Calculated properties

Formula & Space group & Case & Functional & Remark & Result & experiment \\
\hline
Pb₇SSe₄Te₂ & R3̄m, no. 166 & - & r2SCAN & - & electron effective mass m* 0.17 m0 & - \\
Ga₄Al₂N₃AsP₂ & R3, no. 146 & (0001) biaxial strain, ε = +0.8% & PBEsol & - & average volume per atom 15.7 Å3/atom & - \\
SiP2O6F2 & P-3 & - & rev-vdW-DF2 & - & E_form -2.55 eV/atom & - \\
TaCo₂ & Fd3̄m, no. 227 & alternating spin-up and spin-down (001) planes & OFR2 & - & electronic DOS in a window of about ±0.2 eV centered on the Fermi energy 1.536 states/eV per atom; maximum spin magnetic moment on a single atom 0.000 Bohr magnetons; energy relative to the ferromagnetically initialized state 6.28 meV per Co atom & - \\
C₄N₅S₃ & P1̄, no. 2 & pressurized to 2 GPa & r2SCAN+D3(BJ) & - & unit-cell parameter a 4.017 Å; lattice parameter b 8.182 Å; c-axis lattice parameter 9.623 Å; mass per unit volume 2.399 g/cm3; average nearest-neighbor distance ⟨d_NN⟩ 1.426 Å; shortest N–neighbor distance in the first coordination shell 1.322 Å & C4N5S3 (P-1): a = 4.446, b = 8.407, c = 9.671 Å (single crystal, 293 K, single-crystal X-ray diffraction, on the paper's own axes) \\
tetraarsenic triselenide (As₄Se₃) & R3̄m, no. 166 & - & LDA & doubtful: it relaxed to a cell whose proportions differ from the given one's by over 8% & E_form -0.10 eV/atom & - \\
In5Ga3Se7S & P3m1 & - & r2SCAN+D3(BJ) & - & average volume per atom 27.2 Å3/atom & - \\
C₂H₉N₄Te₄P & Cc, no. 9 & pressurized to 2.5 GPa & PBEsol+D3 & - & electron effective mass m* 1.16 m0 & - \\
Ge6TeSe3S2 & P1 & -1% biaxial strain in the (001) plane & SevenNet-l3i5 (machine-learned potential) & - & average volume per atom 24.2 Å3/atom & - \\
CoNiSi2 & P21 & +3.6% biaxial strain in the (010) plane, other dimensions held & r2SCAN & - & strain-induced change in total energy 39.79 meV per atom; mean in-plane stress (negative in compression) 15.13 GPa & - \\
CsVCl₆ & F4̄3m, no. 216 & - & SCAN & - & average volume per atom 32.4 Å3/atom & - \\
ZrGeSeTe₃ & Cmc2₁, no. 36 & - & PET-OMat-S+D3(BJ) (machine-learned potential) & - & average volume per atom 27.5 Å3/atom & - \\
YPd₅Se & P4/mmm, no. 123 & +3% [001] uniaxial strain, lateral dimensions fixed & PBEsol & - & reflectance R at λ = 589 nm 54.51 %; refractive index n (λ = 589 nm) 3.314; extinction coefficient at 589 nm 3.245; refractive index n (λ = 193 nm) 1.472; extinction coefficient at 193 nm 1.749 & - \\
Au₂SnBi & P6̄m2, no. 187 & P6̄m2-ordered, unlike-pair fraction 50% & LDA & - & calculated band-gap energy 0.00 eV & - \\
Nb₆Cr & C2/m, no. 12 & - & r2SCAN & - & average volume per atom 17.0 Å3/atom & - \\
Nb2RuCu3 & P63/mmc & on the lattice of Nb2RuAl3 & PET-OMat-S (machine-learned potential) & - & Hill shear modulus 18.47 GPa; Hill Young's modulus E_H 52.47 GPa; elastic stiffness coefficient c11 108.3 GPa; elastic stiffness coefficient c12 101.3 GPa; elastic stiffness coefficient c13 107.9 GPa; elastic stiffness coefficient c33 189.6 GPa & - \\